r2SCAN+rVV10 predicts that Mg4RbSb3 in P4/mmm, No. 123 has a formation energy of -0.60 eV per atom.
r2SCAN+rVV10 predicts that NpTm3K3S8 in R-3m, No. 166 has a formation energy of -2.13 eV per atom.
r²SCAN gives YCuF5 in C2/c a magnetic moment of 0.00 μB per atom.
r²SCAN gives CuNiMg2 in P4/mmm, No. 123 an absorption of a small sphere in water (400 to 700 nm) of 17 μm²/μm³ and an absorption of a small sphere in water (700 to 1350 nm) of 3.9 μm²/μm³.
r²SCAN predicts that Be12Cr in I4/mmm, No. 139 has an interband ε2 (0.5 eV) of 30, an interband ε2 (0.75 eV) of 24, an interband ε2 (1 eV) of 30, an interband ε2 (1.25 eV) of 26, an interband ε2 (1.5 eV) of 24 and an interband ε2 (2 eV) of 16.
r²SCAN gives Ti6PdS12 in C2/m, No. 12 a mean interband ε2 from 800 to 2500 nm of 14.
r²SCAN gives Ag2Au3Zn6 in Cmmm a nearest neighbours (Au–Zn) of 2.67 Å, a nearest neighbours (Ag–Zn) of 2.70 Å and a nearest neighbours (Ag–Au) of 2.80 Å.
r²SCAN predicts that In3AgRh2La3 in P-62m, No. 189 has an elastic constant (C11) of 108 GPa, an elastic constant (C12) of 59.3 GPa, an elastic constant (C13) of 70.4 GPa, an elastic constant (C33) of 117 GPa and an elastic constant (C44) of 39.5 GPa.
r2SCAN+rVV10 predicts that C22H24La2O16 in P-1 has an elastic constant (C45) of 1.1 GPa, an elastic constant (C46) of 0.3 GPa and an elastic constant (C56) of -1.1 GPa.
r²SCAN gives Sn4Ga2Ca3 in C2/m, No. 12 an elastic constant (C44) of 15.5 GPa, an elastic constant (C55) of 20.7 GPa, an elastic constant (C66) of 23.9 GPa, an elastic constant (C15) of 2.7 GPa, an elastic constant (C25) of -5.4 GPa and an elastic constant (C35) of -6.7 GPa.
r2SCAN+U+rVV10 predicts that TlMo2O2Cl7 in P-1 has an electron mass (at 7° from c) of 17 m_e.
r²SCAN predicts that CaYGa2 in P4/mmm has a reflectance (450 nm) of 66 %, a reflectance (550 nm) of 62 %, a reflectance (633 nm) of 58 % and a reflectance (650 nm) of 57 %.
HSE gives Bi2AlK3 in Ibam, No. 72 a calculated least direct gap of 0.91 eV, a calculated band gap with spin-orbit coupling of 0.39 eV and a calculated least direct gap with spin-orbit coupling of 0.39 eV.
r²SCAN gives RhMg2H5 in P4/nmm, No. 129 a distance to the next valence band of 2.00 eV.
r²SCAN predicts that FeMg2Sc6 in Amm2, No. 38 has a field gradient Vzz (Mg) of 1.38 ×10²¹ V/m², a field gradient's asymmetry (Mg) of 0.45, a quadrupole coupling size (Mg) of 6.64 MHz, a highest NQR line (Mg) of 1.92 MHz, a field gradient Vzz (Fe) of -2.04 ×10²¹ V/m² and a field gradient's asymmetry (Fe) of 0.14.
HSE gives CuCaP in I4_1md, No. 109 a calculated least direct gap of 0.81 eV, a calculated band gap with spin-orbit coupling of 0.09 eV and a calculated least direct gap with spin-orbit coupling of 0.80 eV. Experiment gives CuCaP (hexagonal, planar Cu-P sheets, P63/mmc) an optical gap of 2.5 eV (film, optical transmission and reflection).
r2SCAN+rVV10 predicts that CdBaRb2As2 in Pmc2_1, No. 26 has an electron effective mass of 0.15 electron masses.
r2SCAN+rVV10 predicts that MgAgTe2 in Amm2, No. 38 has a mean Bader charge (Ag) of 0.12 e, a mean Bader charge (Mg) of 1.62 e and a mean Bader charge (Te) of -0.87 e.
r²SCAN gives SnCu2Pd3 in Cmmm, No. 65 a volume of 14.7 Å³ per atom.
HSE predicts that CoZnF6 in P-31c, No. 163 has a calculated least direct gap of 3.59 eV.
r²SCAN gives Ga4Pt3TiLa2 in P-4m2, No. 115 a colour CIELAB (L*) of 79, a colour CIELAB (a*) of 3, a colour CIELAB (b*) of 7 and a colour CIELAB (C*) of 8.
r²SCAN gives IrMo5Ta6 in Immm, No. 71 a unscreened plasma energy of free electrons of 5.54 eV, a least unscreened plasma energy over polarisations of 5.28 eV, a lowest plasmon of 15.14 eV, a sunlight absorbed by an opaque piece of 37 %, a daylight through a 10 nm film of 18 % and a width of hyperbolic range of 0.00 eV.
r²SCAN gives KSn2P3O12 in R-3c, No. 167 a nearest neighbours (P–O) of 1.53 Å, a nearest neighbours (Sn–O) of 2.02 Å and a nearest neighbours (K–O) of 2.77 Å.
r2SCAN+rVV10 gives CaB2F8 in C2/m, No. 12 a distance to the next valence band of 0.00 eV.